Computed values

AlAgS₂ in Pna2₁, -1.5% uniaxial strain along [001] by r²SCAN+SOC → theoretical direct band gap 2.711 eV; vs observed: unstrained AlAgS2 (I-42d): band gap 3.13 eV (single crystal, room-temperature gap)
VNbLi₂Te₄ in P-6m2 by r2SCAN → theoretical direct band gap 0.361 eV
C₂H₄N₂Se₂ in P2₁/c, at 0.5 GPa by HSE06+D3 → theoretical direct band gap 2.741 eV, directionally averaged hole effective mass (harmonic mean) 1.259 mₑ
C₂N₄O₄S₃ in C2/c by HSE06+D3 → theoretical direct band gap 2.805 eV
C₄H₁₀N₂O₄ in P2₁2₁2₁, at 4 GPa by r²SCAN+rVV10 → theoretical direct band gap 5.394 eV; vs observed: C4H10N2O4 (P212121) at ambient pressure: optical gap 5.1 eV (single crystal, UV-vis absorbance and diffuse reflectance edge)
Sr2MgTe3 in P-3m1 by LDA → theoretical direct band gap 2.105 eV
GeF₄ in C2/c by HSE06+D3 → theoretical direct band gap 8.344 eV
GaIn₄P₃As₂ in Imm2, +2% biaxial strain in the (001) plane by HSE06 → theoretical direct band gap 0.911 eV, elastic strain energy 6.629 meV/atom, mean biaxial stress (tension positive) 1.957 GPa